[GGA-PBEsol] CaGa4 (space group I4/mmm): volume = 19.6 Å³ per atom
[rev-vdW-DF2] Li2BiSbSe4 (space group P2/m): energy of formation = -0.70 eV per atom
[r²SCAN] Ga4Al2SbAs5 (space group C2): energy of formation = 0.02 eV per atom
[rVV10] TiSn3S6Te2 (space group P3m1): elastic constant C33 = 36.58 GPa, elastic constant C44 = 8.91 GPa, Poisson's ratio (Hill average) = 0.295
[HSE] CaMg7O8 (space group P3m1): calculated smallest direct gap = 4.938 eV
[r²SCAN] GeSi5 (space group I-4m2), P = 1 GPa: lowest optical phonon at the zone centre (negative if imaginary) = 115.5 cm⁻¹, mean lattice thermal conductivity at 300 K = 69.55 W/(m K), lattice thermal conductivity across the c axis at 300 K = 74.98 W/(m K), mean lattice thermal conductivity at 300 K with a single isotope of each element = 77.53 W/(m K)
[GGA-PBEsol] Sc2InN3 (space group P-3m1), -1.2% biaxial strain in the (0001) plane: volume = 11.4 Å³ per atom
[LDA] ilmenite-type calcium metaplumbate (space group R-3) (remark: doubtful: it includes the strain energy of another functional's geometry): energy of formation = -2.19 eV per atom
[r²SCAN] Sr3Ca3SnS8 (space group R-3m), -3% axial strain in the [11-20] direction: volume = 25.9 Å³ per atom
[GGA-PBEsol] Fr2K6Te3Se (space group Fmm2): energy of formation = -0.97 eV per atom
[LDA] P2Se (space group P21/m): calculated smallest direct gap = 0.381 eV
[MACE-MPA-0 (machine-learned potential)] Y2SiSe (space group I41/amd): energy of formation = -1.35 eV per atom
[HSE] Y2ScCu2AgO6 (space group C2): calculated band gap = 3.76 eV
[r²SCAN] ordered In0.6Al0.4As0.6P0.4 (space group Cm): mean distance from As to its nearest neighbour = 2.460 Å
[r2SCAN+D4] Se2Te (space group C2): calculated smallest direct gap = 0.940 eV
[r²SCAN] Ca2MgSe3 (space group P-3m1): volume = 24.2 Å³ per atom
[PBEsol+DMFT] NiCd3O4 (space group Pmmm): largest lasting moment of a d shell in the paramagnet = 1.906 μB, largest instantaneous moment of a d shell = 1.931 μB
[r2SCAN+D4] InGa4P5 (space group I-4m2): lowest optical phonon at the zone centre (negative if imaginary) = 65.46 cm⁻¹, mean electronic relative permittivity = 9.424, long-wavelength refractive index (mean over directions) = 3.070
[GGA-PBEsol] ScNaF4 (space group P4/mmm): energy of formation = -3.53 eV per atom
[GGA-PBEsol] GaAl2B2Sb5 (space group R3m): volume = 24.3 Å³ per atom
[r²SCAN] cesium strontium bromide (space group Pnma): volume = 39.2 Å³ per atom
[PET-OMat-S (machine-learned potential)] BaCuInSi2 (space group I-4m2) (remark: without LO-TO splitting): top optical phonon = 356 cm⁻¹
[GGA-PBEsol] Ca3SeC3 (space group Cmmm), +1% uniaxial strain along [010]: volume = 20.8 Å³ per atom
[HSE] YNi4In (space group F-43m): Poisson's ratio (Hill average) = 0.332, longitudinal speed of sound in a polycrystal = 4.985 km/s, transverse speed of sound in a polycrystal = 2.499 km/s, elastic Debye temperature = 344.2 K
[r²SCAN] K4NiSb2S8 (space group P-1): lowest optical phonon at the zone centre (negative if imaginary) = 37.30 cm⁻¹
[SevenNet-0 (machine-learned potential)] ZrIrNiSi2 (space group I-4m2): lowest optical phonon at the zone centre (negative if imaginary) = 100.4 cm⁻¹
[LDA] SiGe9 (space group I-4m2), -1.6% uniaxial strain along [110] (remark: without LO-TO splitting): top optical phonon = 404 cm⁻¹
[vdW-DF2] CdSnZn2Te4 (space group I-4): mean electron mass = 0.31 electron masses
[r²SCAN] monoclinic Cu2GeS3 (space group Cc): energy of formation = -0.43 eV per atom [experiment: formation enthalpy -213.7 kJ/mol (298 K, EMF with Cu4RbCl3I2 solid electrolyte)]
[GGA-PBEsol] Ti3Ta2NbMo3Al3 (space group Cmm2): energy of formation = -0.28 eV per atom
[r²SCAN] InAl2B2As5 (space group R3m): energy of formation = -0.08 eV per atom
[HSE] ZnGeN2 (space group P63/mmc): lowest optical phonon at the zone centre (negative if imaginary) = -83.84 cm⁻¹